Computed values

Q: What does PET-MAD-S 1.6 (machine-learned potential) give for orthorhombic PtSi in Pnma?
A: The volume is 15 Å³ per atom.
In experiments on it, the volume is 14.95 Å³/atom (diffraction).

Task: estimate the PBE+D3(BJ) result for a Cd_In center (next to 1 In and 3 S) in In3GaSe3S in P3m1, No. 156 (doped with 8.33% cadmium).
Answer: calculated widest gap near the Fermi level 0.287 eV and calculated gap between filled and empty levels 0.000 eV

Q: What does DFT (PBEsol) give for a (11-20)-oriented surface of TaWN2 in P3m1, No. 156 (thickness t = 7.5 Å)?
A: The calculated band gap is 0.0 eV.

Q: What does DFT (PBE) give for a (001)-oriented surface of B1 titanium monocarbide (thickness t = 6.5 Å)?
A: The mean distance to the nearest neighbour is 2.128 Å, the distance between the film's outermost nuclei is 4.376 Å and the shortest distance between two atoms is 2.088 Å.

Q: What does DFT (r2SCAN) give for a neutral V_Mo center in NbMoSe2Te2 in P-6m2, No. 187 (simulation box of 24 atoms)?
A: The density of states within about 0.4 eV of the Fermi level is 0.631 states/eV per atom.

Q: What does hybrid DFT (HSE06) give for a 2D form of boron nitride in P-6m2, No. 187 (2 monolayers) (remark: doubtful)?
A: The ionization energy is 6.6 eV.

Q: What does DFT (PBE) give for the (11-20) surface of ScZnAlO4 in R3m (4.8 Å film) (remark: doubtful: it includes the strain energy of another functional's geometry)?
A: The surface energy is 1.4 J/m².

Q: What does DFT (LDA) give for a neutral Si_Co center in CoNi2Si6 in P-3m1, No. 164 (simulation box of 36 atoms)?
A: The density of states within about 0.4 eV of the Fermi level is 0.300 states/eV per atom.

Q: What does MACE-MPA-0 (machine-learned potential) give for a (001)-oriented surface of Ta2WSi6 in C222, No. 21 (thickness t = 19.6 Å)?
A: The surface energy is 2.1 J/m².

Q: What does MACE-MPA-0 (machine-learned potential) give for ordered Hf0.5Zr0.5Al3 in Cmcm, No. 63?
A: The transverse speed of sound in a polycrystal is 3.946 km/s and the elastic Debye temperature is 505.2 K.

Q: What does PET-OMAD-S (machine-learned potential) give for Pd4SiGe3 in Pm?
A: The transverse speed of sound in a polycrystal is 2.347 km/s and the elastic Debye temperature is 314.8 K.

Task: estimate the DFT (PBEsol) result for a neutral V_In center in ordered In0.5Ga0.5 in Pm-3m, No. 221 (simulation box of 32 atoms).
Answer: mean outward shift of the defect site's first shell of neighbours -0.610 Å and largest shift of a host atom 1.256 Å

Task: estimate the DFT (PBEsol) result for a (11-20)-oriented surface of hexagonal nickel monoantimonide (thickness t = 7.8 Å).
Answer: surface energy 1.1 J/m²

Q: What does HSEsol give for a (11-20)-oriented surface of ordered PbTe0.5S0.5 in R-3m, No. 166 (thickness t = 4.4 Å)?
A: The ionization energy is 5.3 eV.

Q: What does DFT (PBEsol) give for a Cr_Fe center in MnFeNi in P3m1, No. 156 (doped with 11.1% chromium)?
A: The lattice constant a is 2.430 Å, the lattice constant c is 5.991 Å, the mean distance from the doped site to its 12 nearest neighbours is 2.431 Å and the change in volume per atom is 0.416 %.

Task: estimate the WC result for a S_N center in wurtzite H4NF (1 out of 6) (remark: doubtful).
Answer: substitution energy 6.1 eV